| formula | symmetry | functional | remark | result | experiment |
|---|---|---|---|---|---|
| Li$_{3}$SbS$_{4}$ | Cc, no. 9 | a learned potential, which relaxed it where DFT didn't | - | MLIP-relaxed volume 21.48 Å^3/atom; E$_{form}$ (relaxed and evaluated with an ML potential) -0.986 eV per atom; distance to the convex hull for the structure optimised solely with a machine-learnt potential 37 meV/atom | - |
| B$_{6}$P | R$\bar{3}$m, no. 166 | diffusion Monte Carlo on cohesion (with LDA's fixed nodes) | - | DMC atomization energy per atom 6.01 eV per atom | - |
| Ca$_{5}$(O$_{2}$)$_{4}$Cl$_{2}$ | C2, no. 5 | DFT-r2SCAN | - | mean atomic volume 15.4 Å^3/atom | - |
| La$_{3}$SbO$_{4}$(OH) | R3m, no. 160 | DFT-HSE06 | - | theoretical band gap 1.30 eV | - |
| β′-MoO$_{3}$ | P2$_{1}$/c, no. 14 | r2SCAN+U | - | mean atomic volume 13.4 Å^3/atom | volume = 13.18 Å³/atom (diffraction) |
| MnVO$_{3}$(SO$_{4}$) | P2$_{1}$, no. 4 | r2SCAN+rVV10 | the magnetic order is undecided | net magnetization 0.00 μB/atom | - |
| CrSeCl | F$\bar{4}$3m, no. 216 | DFT-PBE | - | net magnetization 0.00 μB/atom | - |
| Ca$_{3}$SmMgCu | F$\bar{4}$3m, no. 216 | DFT-r2SCAN | - | density ρ 3.17 g/cm^3 | - |